Simulation summary

Crystal, Space group, experiment, Theory, Bulk modulus [GPa]
LiRu7Rh4, P3m1, -, r2SCAN, 238
lutetium bismuth selenide (LuBiSe2), R-3m, -, r2SCAN+rVV10, 53
aluminum antimonide (AlSb), Cm, AlSb (F-43m): bulk modulus 58.2 GPa, r2SCAN+rVV10, 52
ZrNbC2, P4/mmm, -, r2SCAN, 266
rubidium silver hydride (RbAgH3), I4/mmm, -, r2SCAN+rVV10, 19
ordered Na0.5Li0.5VMoO6, R3, -, r2SCAN+rVV10, 84
nickel oxide (Ni5O8), C2/m, -, r2SCAN+U, 118
calcium zirconium nitride (CaZr2N3), C2/m, -, r2SCAN, 205
dysprosium lutetium oxide (Dy3LuO6), Ia-3, -, r2SCAN, 157
CaCl6Cs2Ge, Fm-3m, -, r2SCAN+rVV10, 31
KCl, P63/mmc, "KCl (rocksalt, Fm-3m): bulk modulus 17.4 GPa (293 K)", r2SCAN, 19
CsDySb2Te5, Pnma, -, r2SCAN+rVV10, 25
copper scandium sulfide (CuScS2), P63mc, -, r2SCAN, 91
KN11Si6Th2, P4bm, -, r2SCAN, 152
PbNb2O6, Pbcn, -, PBEsol, 103
AlBe2CoLu2O8, P21/c, -, r2SCAN, 199
nickel vanadium oxide (Ni11V2O16), Cm, -, r2SCAN+U, 186
palladium beryllium boride (PdBe4B), R3m, -, r2SCAN, 176
WRe8C, R3m, -, r2SCAN, 378
As2CdSi, P-42c, -, r2SCAN+rVV10, 70
Cr3Cs4Fe2Li3O16, P3, -, r2SCAN+U, 33
Pa-Au-Sn compound PaAu2Sn, P63/mmc, -, r2SCAN, 114
calcium lutetium nitride (Ca2Lu3N4), R-3m, -, PBEsol, 85
Cu4Re6S8Te3, R-3c, -, r2SCAN, 48
ZnGaAlGeAs4, I-4, -, r2SCAN, 72
Na4NiO3, Cc, -, r2SCAN+U, 51
FNNb, P4/mmm, -, r2SCAN, 237
potassium mercury cadmium telluride (K2HgCd3Te5), P-1, -, r2SCAN, 15
rhodium iridium selenide (RhIrSe3), P21/c, -, r2SCAN+rVV10, 151
CoSnTa2O8, Cmcm, -, r2SCAN+U, 202
tantalum chromium nickel boride (TaCrNiB2), Imm2, -, r2SCAN, 275
Eu-Ag-Zn-In compound Eu2Ag6Zn3In8, R-3m, -, r2SCAN, 67